## ZrNbGe [Pnma, #62]
DFT-r2SCAN results
atomic volume: 19 Å3/atom

## Ce2InGe2 [P4/mbm, #127]
DFT-r2SCAN results
atomic volume: 25 Å3/atom
measured: volume = 25.06 Å³/atom (diffraction)

## HfPd5Ge [P4/mmm, #123]
DFT-r2SCAN results
atomic volume: 16 Å3/atom

## VCoOs [P63/mmc, #194]
DFT-r2SCAN results
atomic volume: 12 Å3/atom

## CuIn5Se4S4 [P-42m, #111]
DFT-r2SCAN results
atomic volume: 26 Å3/atom

## CaNbO4 [P21/c]
DFT-HSE06 results
atomic volume: 13 Å3/atom

## La3Pd4Zn4 [Immm, #71]
DFT-r2SCAN results
atomic volume: 20 Å3/atom

## Ti5VC3 [C2/m, #12]
DFT-r2SCAN results
atomic volume: 13 Å3/atom

## Hf36GaSn18P17 [P-3m1, #164]
DFT-r2SCAN results
atomic volume: 21 Å3/atom

## NbRuB3 [Cmcm, #63]
DFT-r2SCAN results
atomic volume: 9 Å3/atom

## Mn16TeO31 [Cm]
r2SCAN+U results
atomic volume: 10 Å3/atom

## Li2TeCl6 [P-31m, #162]
r2SCAN+rVV10 results
atomic volume: 22 Å3/atom